First-principles data

## PbF4 (lead fluoride) (I4/mmm), 2D form, 3L
r2SCAN+D3(BJ) results
cleavage energy: 0.39 J/m²

## YSc2InN4 (yttrium scandium indium nitride) (I-4m2), Ge_In, (001)-oriented, in-plane biaxial strain of -0.75%, 1 of 5 sites doped
PBEsol results
lattice constant a: 4.591 Å
lattice constant c: 9.266 Å
mean distance from the doped site to its 6 nearest neighbours: 2.256 Å
change in volume per atom: -0.149 %

## PbBr2 (Pnma), sheet, 1 layer
rev-vdW-DF2 results
mean distance to the nearest neighbour: 3.053 Å
height between the outermost atoms: 3.411 Å
lattice constant a: 4.386 Å

## ReAl6 intermetallic (Cmcm), Sn_Al (site 2 of 3), 1/24 substitution
PBEsol results
remark: doubtful: it includes the strain energy of another functional's geometry
substitution energy: 0.87 eV

## Pb3CdS4 (Pmmm)
PW91 results
theoretical widest gap near the Fermi level: 0.201 eV
theoretical gap between filled and empty levels: 0.201 eV

## AlBP2 (P-4m2)
PBE results
remark: doubtful: the cell and its end members may not have kept one structure
energy of mixing from BP and AlP in the F-43m structure: 262.5 meV/atom

## InAl2BP4 (P3m1)
r²SCAN results
lattice constant a: 3.769 Å
lattice constant c: 12.69 Å

## InGa4AlAs6 (P3m1), neutral Al-on-As antisite (site 3 of 6), 36-atom cell, from the pure elements
PET-OMat-S (machine-learned potential) results
defect formation energy: 2.23 eV

## WGeSi (I4mm), neutral Si_Ge, 27-atom supercell, elemental reference states
PBEsol results
defect formation energy: -0.62 eV

## L12 Fe3Pd (Pm-3m)
PBE results
volume: 13.0 Å³ per atom
observed: volume 13.91 Å³/atom (diffraction)

## Cd2AsI(11-20) surface (R3m), 9.0 Å thin film
PBE results
remark: doubtful: it includes the strain energy of another functional's geometry
surface energy: 0.15 J/m²

## Mo2SSe3 (P21/m)
PBE results
theoretical band gap: 0.68 eV

## Mn2CoZnF8 (manganese cobalt zinc fluoride) (P2/m)
SevenNet-0 (machine-learned potential) results
bulk modulus: 87 GPa

## A15 W(111) surface, 4.0 Å thin film
PBEsol results
work function: 4.62 eV
observed: W (Im-3m): work function 4.47 eV (single crystal, (111) face, clean surface)

## ScAlN2 (scandium aluminum nitride) (R-3m)
PBE results
theoretical smallest direct gap: 2.568 eV

## MnBi2S2Te2 (R3m), 2D form, 2L
rev-vdW-DF2 results
theoretical band gap: 0.00 eV